[rev-vdW-DF2] VTaS2Se2 in R3m, #160, on the lattice of TaMoS2Se2: computed electronic band gap = 0.00 eV
[DFT-r2SCAN] Co2Ru3 in I4/mmm, #139, -2.4% uniaxial strain along [001] (remark: doubtful: it relaxed to a cell whose proportions differ from the given one's by over 8%): computed electronic band gap = 0.00 eV
[DFT-PBEsol] Sr2Pd3O5 in Cmmm, at 15 GPa: volume = 12.3 Å3/atom
[r2SCAN-L] Ru7Rh in Fm-3m, #225: N(E) within ~0.2 eV of E_F = 1.039 states/eV per atom
[DFT-r2SCAN] Cr2Fe2PtNi3 in I4mm (remark: doubtful: it relaxed to a cell whose proportions differ from the given one's by over 8%; without LO-TO splitting): top zone-centre optical mode = 293 cm⁻¹
[MN12-SX] AuAgRhY3Mg3 in P-6, #174: computed electronic band gap = 0.00 eV
[HSEsol] Al4Ni5W in P4/mmm, #123: computed electronic band gap = 0.00 eV
[DFT-PBEsol] Sc4IrCu3 in P4/mmm: N(E) within ~0.4 eV of E_F = 0.736 states/eV per atom
[optB88-vdW] InAuSTe in R3m, #160 (remark: doubtful): average v_F = 3.236 10⁵ m/s
[r2SCAN+D3(BJ)] C10H4Br2N4S4 in P21/c, #14, at 2 GPa: a = 10.89 Å, lattice constant b = 6.117 Å, c-axis length = 10.29 Å, ρ = 2.417 g/cm³, average nearest-neighbour interatomic distance = 1.346 Å, minimum distance from S to its nearest neighbors = 1.552 Å [experiment: C10H4Br2N4S4 (P21/c): a = 11.234, b = 6.05, c = 11.38 Å (single crystal, 296 K, single-crystal X-ray diffraction, on the paper's own axes)]
[r2SCAN+D3(BJ)] SbSe2 in C2/m, #12, +1% biaxial strain in the (001) plane: computed electronic band gap = 0.92 eV
[HISS+SOC] CoPtMo in Cmmm, #65: computed electronic band gap = 0.00 eV
[DFT-HSE06] Cu2Mg2Ba3As4 in P-3m1, #164, +2% uniaxial strain along [11-20]: computed lowest direct band-gap energy E_dir = 1.245 eV, energy difference ΔE with respect to the unstrained lattice = 2.716 meV/atom, stress along the uniaxial loading direction (positive for tension) = 1.786 GPa
[MACE-MPA-0 (machine-learned potential)] BaSrMnZn2As2O2 in I4mm: volume = 18.9 Å3/atom
[PBEsol+D3(BJ)] SbGa2NAs2 in Imm2, #44: N(E) within ~0.2 eV of E_F = 0.307 states/eV per atom
[r2SCAN+rVV10] Pd2Se in P63/mmc, #194: N(E) within ~0.2 eV of E_F = 0.550 states/eV per atom
[SCAN+rVV10] Ni3Si in Fm-3m, #225, on the lattice of Fe3Si: net magnetic moment μ = 0.00 Bohr magnetons per atom
[DFT-PBEsol] VZnPO6 in Cm, #8: enthalpy of formation = -2.05 eV/atom
[DFT-HSE06] SnCdPb2S4 in R-3m, #166: enthalpy of formation = -0.52 eV/atom
[r2SCAN+rVV10] PtWS4 in P-3m1, #164: N(E) within ~0.2 eV of E_F = 0.184 states/eV per atom
[DFT-HSE06] Mg2GeSe4 in Fd-3m: volume = 22.8 Å3/atom
[DFT-r2SCAN] Li4Au3Sb in I4/mmm: C33 = 76.35 GPa, C44 = 38.47 GPa, ν (Hill average) = 0.301, v_L (polycrystal) = 3.074 km/s, transverse elastic wave velocity in the polycrystal = 1.641 km/s, elastic Debye temperature θ_D = 216.1 K
[HISS] Mo2TaB2 in P4/mbm, #127, +1.6% biaxial strain in the (001) plane (remark: doubtful): energy difference ΔE with respect to the unstrained lattice = 12.94 meV/atom
[rMS-RPBEl] GeSe in P63/mmc, #194, at 2 GPa: volume = 22.0 Å3/atom [experiment: GeSe (Pnma) at ambient pressure: volume 22.57 Å³/atom (diffraction)]